| formula | space group | system | method | remark | result | expt. |
|---|---|---|---|---|---|---|
| moganite (silica) | - | (010)-plane biaxial strain: +1.6%, cell clamped out of plane | PBEsol | doubtful | hole mass (harmonic mean over directions) 3.484 m_e | - |
| Li3CrH6 | C2/m | - | PBEsol | - | elastic Debye temperature 682.1 K | - |
| Zr<sub>5</sub>CrN<sub>6</sub> | C2/m | - | r2SCAN | not the ground state | density of states within about 0.4 eV of the Fermi level 0.323 states/eV per atom; spin polarisation near the Fermi level 8.74 %; largest spin moment on one atom 2.616 μB | - |
| Ti<sub>3</sub>Pt<sub>2</sub>NiSi<sub>3</sub> | Cc | - | SCAN+rVV10 | doubtful: it includes the strain energy of another functional's geometry | energy relative to the Imm2 order 0.152 meV/atom | - |
| NbV<sub>8</sub>Mo | C2/m | - | MACE-MPA-0 (machine-learned potential) | - | volume 14.1 Å³/atom | - |
| Sc<sub>4</sub>PtPd<sub>2</sub>Zn | R-3m | - | PBEsol+DMFT | - | largest lasting moment of a d shell in the paramagnet 0.024 μB; largest instantaneous moment of a d shell 0.742 μB; mass enhancement of the quasiparticles 1.004 | - |
| BaTi2O5 | C2/m | - | r2SCAN | - | volume 12.8 Å³/atom | volume = 12.68 Å³/atom (diffraction) |
| RuCo4Ni5 | P3m1 | - | HISS | - | calculated band gap 0.00 eV | - |
| ScLiHfSe<sub>4</sub> | Imma | - | MACE-MPA-0+D3(BJ) (machine-learned potential) | - | volume 23.7 Å³/atom | - |
| C<sub>8</sub>H<sub>26</sub>Al<sub>2</sub>N<sub>4</sub> | P-1 | ε<sub>biax</sub> = -1% in the (001) plane | r2SCAN+D3(BJ)-ATM | - | mean electron effective mass 1.10 m_e | - |
| Pd5AuIn4 | P4/mmm | +3% biaxial strain in the (100) plane, other dimensions held | r2SCAN | - | mean distance to the nearest neighbour 2.857 Å; shortest distance from Pd to its first shell of neighbours 2.799 Å; longest distance from Pd to its first shell of neighbours 3.399 Å | - |
| CoCuSb | F-43m | - | PBEsol | - | formation energy 0.27 eV/atom | - |